Computed values

Calculations on the (110) face of tetragonal Cd<sub>2</sub>SPo (I-42d, #122) (6.7 Å slab) with MS0 yield an E<sub>vac</sub> − E<sub>CBM</sub> of 3.89 eV.
Calculations on hexagonal SrNiS<sub>3</sub> (P6<sub>3</sub>/mmc, #194) with PBEsol yield a formation energy of -0.92 eV/atom.
With SG4, we obtain for the (10-10) face of hexagonal RuB (P6<sub>3</sub>/mmc, #194) (9.8 Å slab) a N(E) within ~0.2 eV of E<sub>F</sub> of 0.431 states/eV per atom.
With PET-OMAD-S (machine-learned potential), we obtain for orthorhombic CuTaNbSb<sub>3</sub> (I2<sub>1</sub>2<sub>1</sub>2<sub>1</sub>, #24) an atomic volume of 19.3 Å^3/atom.
Calculations on hexagonal Zr<sub>2</sub>TiAl<sub>3</sub> (P6<sub>3</sub>/mmc, #194) with rev-vdW-DF2 (remark: doubtful: it includes the strain energy of another functional's geometry) yield a formation energy of -0.43 eV/atom.
With PET-OMat-S+D3(BJ) (machine-learned potential), we obtain for Mg6SeSTe4 (Cm) a formation energy of -0.98 eV/atom.
Calculations on the point defect I<sub>Se</sub> in trigonal FrAu<sub>3</sub>Se<sub>2</sub> (P-3m1, #164) (sublattice concentration 1/12) with PBEsol yield a substitution energy E<sub>sub</sub> of 1.00 eV.
With HSE06, we obtain for the point defect Va<sub>Ga</sub> (q = 0) (site 2 of 5) in orthorhombic Ga<sub>7</sub>AlSb<sub>8</sub> (Pmm2, #25) (32-atom cell, chemical potentials of the pure elements) (remark: doubtful: it includes the strain energy of another functional's geometry) a defect formation energy of 2.88 eV.
Calculations on the point defect Ni<sub>Fe</sub> (next to 3 Fe and 5 Si) in cubic Fe<sub>11</sub>Si<sub>5</sub> (Pm-3m, #221) (sublattice concentration 1/22) with PBEsol yield a cell parameter a of 5.511 angstrom, an average distance from the dopant site to its 8 nearest neighbors of 2.412 angstrom and a change in average atomic volume of 0.469 %.
With PBEsol, we obtain for the (010) surface of Pt3S2Se2Te2 (Cm) (5.8 Å film) a nearest-neighbor distance averaged over all atoms of 2.408 angstrom, a slab thickness d between the centres of the outermost atoms of 4.302 angstrom and a shortest interatomic distance of 2.254 angstrom.
With MACE-MPA-0 (machine-learned potential), we obtain for cubic La<sub>3</sub>SmN<sub>4</sub> (Pm-3m, #221) a G<sub>H</sub> of 71.90 GPa, an aggregate Young's modulus Y (VRH) of 182.5 GPa, a highest phonon frequency at q = 0 for the cell used in the calculation of 280.7 cm⁻¹, a ν<sub>VRH</sub> of 0.269, a longitudinal wave velocity of the polycrystalline aggregate of 5.638 km/s and a polycrystalline shear wave velocity of 3.171 km/s.
With SevenNet-l3i5 (machine-learned potential), we obtain for rutile-type SiO<sub>2</sub> an atomic volume of 8.0 Å^3/atom. When it is measured, the volume is 7.77 Å³/atom (300 K, diffraction).
With OFR2, we obtain for the point defect Ir<sub>Pd</sub> in orthorhombic Mg<sub>2</sub>PdO<sub>4</sub> (Cmmm, #65) (sublattice concentration 1/4) a net spin magnetic moment per cell of 0.999 μB and a maximum spin magnetic moment on a single atom of 0.632 μB.
Calculations on the (110) face of cubic TiAuZn<sub>2</sub> (F-43m, #216) (6.6 Å slab) with rev-vdW-DF2 yield a N(E) within ~0.2 eV of E<sub>F</sub> of 0.768 states/eV per atom.
Calculations on Ti2CoNi (Amm2) with mBEEF yield a N(E) within ~0.4 eV of E<sub>F</sub> of 0.756 states/eV per atom.
Calculations on the (10-10) surface of Sc2GeS (R-3m) (4.3 Å film) with HSE06 yield a theoretical band gap of 0.00 eV.
With r2SCAN+SOC, we obtain for a Cs-on-K substitution in K2HfNbO6 (Fm-3m) (1 out of 8) (remark: doubtful: it includes the strain energy of another functional's geometry) a substitution energy E<sub>sub</sub> of 1.22 eV.
Calculations on Ir substituting for Nb in monoclinic AlNbO4 (C2/m) (16.7% Ir) with HSE06 (remark: doubtful: differences from other cells or methods may come from unequal k-meshes, smearings or other settings) yield a maximum spin magnetic moment on a single atom of 0.836 μB.
Calculations on tetragonal Mo<sub>2</sub>IrNiGe<sub>2</sub> (P-4m2, #115) with r2SCAN yield a N(E) within ~0.2 eV of E<sub>F</sub> of 0.978 states/eV per atom.
Calculations on rhombohedral Al<sub>8</sub>C<sub>3</sub>N<sub>4</sub> (R-3m, #166) with HSE12s yield a N(E) within ~0.4 eV of E<sub>F</sub> of 0.065 states/eV per atom.
With MS-PBEl, we obtain for the point defect Va<sub>In</sub> (q = 0) in tetragonal In<sub>4</sub>Ga<sub>3</sub>AlSe<sub>8</sub> (P-42m, #111) (32-atom host supercell) (remark: doubtful: a reported test of magnetic order or of stability may not show what is said of it) a N(E) within ~0.4 eV of E<sub>F</sub> of 0.230 states/eV per atom.
Calculations on the (001) face of cubic Y<sub>3</sub>Fe<sub>4</sub>Ga<sub>4</sub> (I-43m, #217) (7.3 Å slab) with PBEsol+DMFT yield a long-time d-shell moment in the paramagnet (maximum over sites) of 1.278 μB, a largest instantaneous d-electron local moment of 2.118 μB and a quasiparticle mass renormalisation of 2.010.
Calculations on the (010) face of monoclinic Ga<sub>2</sub>PAs (P2<sub>1</sub>/m, #11) (9.8 Å slab) with HSE12 yield a theoretical band gap of 1.58 eV. As measured, bulk GaP0.5As0.5 (alloy, F-43m) has a band gap of 2.05 eV.
Calculations on the point defect Sb<sub>As</sub> (next to 4 Ga) in orthorhombic In<sub>3</sub>Ga<sub>5</sub>As<sub>8</sub> (Fmm2, #42) (sublattice concentration 1/16) with PET-OMAD-S (machine-learned potential) yield a substitution energy E<sub>sub</sub> of 0.42 eV.